Q: What does r2SCAN+U give for monoclinic O5 Ta1 W1 in C2/c?
A: The bulk modulus K is 226 GPa.

Task: estimate the r2SCAN meta-GGA result for tetragonal GeP.
Answer: bulk modulus K 85 GPa

Task: estimate the r2SCAN+rVV10 result for rhombohedral NdOF.
Answer: bulk modulus K 138 GPa

Q: What does r2SCAN+rVV10 give for orthorhombic Ag1 Te1 Tl1 in Pnma?
A: The bulk modulus K is 44 GPa.

Q: What does r2SCAN+rVV10 give for tetragonal Ge1 S2 in P42/nmc?
A: The bulk modulus K is 35 GPa.
In the lab, Ge1 S2 (amorphous) shows a bulk modulus of 13.5 GPa.

Q: What does r2SCAN+rVV10 give for rhombohedral Au6 Ba3 Sb8 Th3 in R3?
A: The bulk modulus K is 73 GPa.

Task: estimate the DFT (PBEsol) result for FeB in Pnma.
Answer: bulk modulus K 318 GPa
When it is measured, the bulk modulus is 248 GPa (powder, X-ray diffraction in a diamond anvil cell to 24 GPa).

Q: What does r2SCAN meta-GGA give for tetragonal Ca4 Mg1 S5 in I4/m?
A: The bulk modulus K is 64 GPa.

Task: estimate the r2SCAN+rVV10 result for hexagonal N2 Na1 O2 Sc2 Zr1 in P63/mmc.
Answer: bulk modulus K 160 GPa

Task: estimate the r2SCAN+rVV10 result for ZnGeAs2 in P-42c.
Answer: bulk modulus K 72 GPa

Q: What does r2SCAN meta-GGA give for tetragonal O1 V8 in P42/mnm?
A: The bulk modulus K is 211 GPa.

Task: estimate the r2SCAN+rVV10 result for rhombohedral As1 Cu3 S3 in R3c.
Answer: bulk modulus K 51 GPa